DFT results

GGA-PBE gives CdPd5Se (P4/mmm, tetragonal) a lattice constant a of 4.066 Å and a lattice constant c of 7.133 Å. As measured, CdPd5Se (P4/mmm) has a = 4.006, c = 7.005 Å (powder XRD).
r²SCAN gives the point defect Hf_Ta (next to 8 Ta) in WTa2 (P4/mmm, tetragonal) (1 out of 16) a substitution energy of 0.40 eV.
PET-OMat-S (machine-learned potential) predicts that SnSi2Ge3N8 (Pm, monoclinic) has a shear modulus (Hill average) of 65.85 GPa, a Young's modulus (Hill average) of 173.3 GPa, a highest zone-centre vibration of the computed cell of 960.1 cm⁻¹ and an energy of mixing from Sn3Ge3N8 and Si3Ge3N8 in the P-6 structure of 56.15 meV/atom.
rev-vdW-DF2 predicts that a sheet of FeCl2 (R-3m) (3 layers) has a mean distance to the nearest neighbour of 2.450 Å, a height between the outermost atoms of 14.62 Å and a mean spacing of the layers of 5.898 Å.
GGA-PBE predicts that alpha-Ca has a lattice constant a of 5.527 Å, a density of 1.577 g/cm³, a mean distance to the nearest neighbour of 3.908 Å and a shortest distance between two atoms of 3.908 Å. As measured, Ca (Fm-3m) has a = 5.576 Å (α (fcc), 298 K) and a density of 1.55 g/cm³ (fc cubic, 293 K).
GGA-PBEsol predicts that a ZrHfO4(010) slab (Pc, monoclinic) (t_film = 10.6 Å) (remark: doubtful: it includes the strain energy of another functional's geometry) has a surface energy of 1.60 J/m².
PBE+D3(BJ) predicts that ZrHfN2I2 (R3m, rhombohedral) (remark: without LO-TO splitting) has a highest zone-center phonon frequency of 596 cm⁻¹.
HSE06@PBE predicts that a vacancy-ordered double perovskite SnCs2Cl6(111) slab (t_film = 17.9 Å) has a calculated smallest direct gap of 4.138 eV. Experiment gives bulk SnCs2Cl6 (Fm-3m) an optical gap of 4.89 eV (powder, diffuse reflectance).
GGA-PBE predicts that the (100) surface of HfO2 (Pca21) (7.8 Å film) has an ionization potential of 7.19 eV.
GGA-PBE gives Cl substituting for O (site 1 of 4) in LaYTa2O8 (P2) (6.25% Cl) a net spin moment of the cell of 1 μB and a largest spin moment on one atom of 0.553 μB.
LDA predicts that Ga2InScSe6 (P-3m1, trigonal) has a density of states within about 0.4 eV of the Fermi level of 0.343 states/eV per atom.
PET-MAD-S 1.6+D3(BJ) (machine-learned potential) gives Al4GaSb5 (R3m, rhombohedral) a volume of 29.0 Å³ per atom.
MACE-MPA-0 (machine-learned potential) predicts that ZrHfGe2O8 (P422, tetragonal) has a volume of 10.6 Å³ per atom.
PET-OMat-S (machine-learned potential) gives a neutral Mg-on-Cd antisite (site 2 of 5) in Mg3Cd5Se2Te6 (R3m) (48-atom cell, from the pure elements) a formation energy of -0.86 eV.
GGA-PBE predicts that ReTe2 (Pa-3, cubic) (remark: doubtful: it includes the strain energy of another functional's geometry) has a formation energy of 0.27 eV per atom.
GGA-PBEsol predicts that an Al5P3As2(11-20) slab (R3m, rhombohedral) (t_film = 5.9 Å) has a calculated band gap of 0.28 eV.
GGA-PBE gives Mo2Ti2CN (Imm2, orthorhombic) a calculated band gap of 0.00 eV.
PBE+D3 predicts that the point defect Te_P (site 1 of 3) in a sheet of GeP (1 out of 18) has a calculated widest gap near the Fermi level of 1.489 eV and a calculated gap between filled and empty levels of 0.000 eV.
LDA gives an AlIn3As4(010) slab (Cm, monoclinic) (t_film = 4.2 Å) a mean distance to the nearest neighbour of 2.480 Å, a distance between the film's outermost nuclei of 2.911 Å and a shortest distance between two atoms of 2.387 Å.
GGA-PBEsol predicts that a Pt3Mg2O8(0001) slab (R-3m, rhombohedral) (t_film = 14.5 Å) has an electron affinity of 5.41 eV.
GGA-PBE gives Fe5CoPd2Ni2 (P2/m) a density of states within about 0.4 eV of the Fermi level of 0.850 states/eV per atom, a spin polarisation near the Fermi level of -59.34 % and a largest spin moment on one atom of 2.839 μB.
GGA-PBEsol gives NbCa3O4 (Pm-3m, cubic) a lattice constant a of 4.626 Å.
LDA predicts that SiGe (C2/m, monoclinic) (remark: doubtful: it includes the strain energy of another functional's geometry) has a formation energy of 0.02 eV per atom.
GGA-PBEsol predicts that a L1₂-ordered Pt3Ag(111) slab (t_film = 9.1 Å) has a mean distance to the nearest neighbour of 2.750 Å, a distance between the film's outermost nuclei of 7.211 Å and a shortest distance between two atoms of 2.741 Å.
PET-OMAD-S (machine-learned potential) predicts that the point defect Sb_Si (site 3 of 5) in Si5C2Ge3 (Cm, monoclinic) (1 out of 15) has a substitution energy of 1.28 eV.
r²SCAN gives a sheet of 1T-SnSe2 (P-3m1) (3 layers) an electron affinity of 5.30 eV. Experimentally, SnSe2 (P-3m1) has an electron affinity of 5.18 eV (n-type).
r²SCAN predicts that a neutral Si-on-Ta antisite in Ta2NbSi6 (C222) (36-atom cell) has a density of states within about 0.4 eV of the Fermi level of 0.294 states/eV per atom.
GGA-PBE gives a slab cut parallel to the (100) plane of MgF2 (approx. thickness 9 Å, Cl instead of the outermost F) an electron affinity of 3.88 eV.
HSE03 predicts that an ultrathin sheet of ZnPbSe2 (R3m, rhombohedral) (4-layer) has a calculated smallest direct gap of 1.101 eV.
PET-MAD-S 1.6 (machine-learned potential) gives InAl2N3 (P3m1) a formation energy of -1.02 eV per atom.
LDA predicts that MoTaS2Se2 (P3m1, trigonal) (remark: doubtful) has a density of states within about 0.4 eV of the Fermi level of 0.359 states/eV per atom.
LDA gives A15 GaNb3 a density of states within about 0.4 eV of the Fermi level of 1.260 states/eV per atom.